| Compound | Space group | Case | Functional | Volume [Å³ per atom] | measured |
|---|---|---|---|---|---|
| LaF3 | P63/mmc | - | SevenNet-0 (machine-learned potential) | 14.0 | volume 13.70 Å³/atom (diffraction) |
| Ag4Co | #72 | - | EAM (force field) | 16.6 | - |
| CsTlMnCl4Br2 | #119 | - | r2SCAN | 29.3 | - |
| Rb2SrSn2S4 | #12 | biaxial ε_∥ = +1%, (001) plane | HSE06 | 31.4 | - |
| YTiCu6 | #25 | - | r2SCAN | 14.3 | - |
| Sn3Ge2SiN8 | #160 | uniaxially strained by -0.5% along [1-100] | r2SCAN | 11.2 | - |
| Mg2Cd3Se3Te2 | R3m | - | PBEsol | 29.8 | - |
| SiO2 | #182 | uniaxially strained by -1.6% along [0001] | HSE06 | 15.9 | unstrained SiO2 (P3221): volume 12.57 Å³/atom (diffraction) |
| Hg3MgS2Se2 | #35 | - | r2SCAN | 26.9 | - |
| BaBiF6 | #166 | 8 GPa | SevenNet-l3i5 (machine-learned potential) | 15.0 | - |
| BaRu2Ge2 | Fddd | at 1.5 GPa | BEEF-vdW | 21.8 | - |
| Co5Ga6 | #71 | uniaxially strained by +2% along [100] | r2SCAN | 12.4 | - |
| HgWF6 | #148 | - | PBEsol | 23.9 | - |
| Au4In3Sn3Sb2 | #160 | biaxial ε_∥ = +0.5%, (0001) plane | PET-OMAD-S (machine-learned potential) | 24.6 | - |
| AgLiWO4 | #82 | - | PBEsol | 15.6 | - |
| MgTiCu4 | F-43m | - | MS0 | 13.3 | - |
| CaLaInSn | #38 | - | LDA | 29.7 | - |
| MnCo2Al | #131 | - | r2SCAN | 11.4 | - |
| NaHSe | #12 | - | rev-vdW-DF2 | 23.9 | - |
| C15 ZrCr2 | #227 | biaxial ε_∥ = +3%, (111) plane | PBEsol | 14.9 | unstrained ZrCr2 (Fd-3m): volume 15.65 Å³/atom (diffraction) |
| ordered Sr0.75Ca0.25Ag2 | #5 | 2 GPa | PET-OMat-S (machine-learned potential) | 24.6 | - |
| Ir7Hg | Fm-3m | - | PBEsol | 14.7 | - |
| In7N2PAs4 | #44 | 4.5 GPa | PET-OMAD-S+D3(BJ) (machine-learned potential) | 21.8 | - |
| LaZrN2 | R-3m | +0.75% biaxial strain in the (0001) plane | PBEsol | 14.4 | - |